{"compound": "rhombohedral chromium fluoride CrF3", "space_group": "No. 167", "system": "neutral Cr vacancy (VCr), 32-atom supercell", "method": "DFT (PBE)", "net spin moment of the cell [μB]": 18, "largest spin moment on one atom [μB]": 2.223}
{"compound": "CdHfO3", "space_group": "Cm", "system": "neutral H interstitial, 30-atom cell", "method": "DFT (PBE)", "largest shift of a host atom [Å]": 0.719}
{"compound": "monoclinic SnPtS2Se2", "space_group": "No. 12", "system": "freestanding sheet, 1-layer", "method": "PBE+D3(BJ)", "electron affinity [eV]": 4.73}
{"compound": "cubic magnesium oxide MgO", "space_group": "No. 225", "system": "(001)-oriented surface, 12.7 Å thick layer", "method": "DFT (PBE)", "calculated band gap [eV]": 3.60, "experimental value": "bulk MgO (Fm-3m): band gap = 7.7 eV (approximate)"}
{"compound": "Ti3Al", "space_group": "P63/mmc", "method": "SevenNet-l3i5 (machine-learned potential)", "energy of formation [eV per atom]": -0.33, "experimental value": "formation enthalpy = -100 kJ/mol"}
{"compound": "orthorhombic titanium oxide TiO2", "space_group": "No. 62", "system": "N substituting for O (NO) (2-fold site), 1-in-16 replacement", "method": "WC", "net spin moment of the cell [μB]": 1, "largest spin moment on one atom [μB]": 0.781}
{"compound": "zinc-blende InP", "space_group": "F-43m", "method": "WC", "calculated band gap [eV]": 0.53, "experimental value": "band gap = 1.35 eV (300 K)"}
{"compound": "rhombohedral BiSbSe2Te", "space_group": "No. 160", "method": "MACE-MPA-0+D3(BJ) (machine-learned potential)", "volume [Å³ per atom]": 29.1}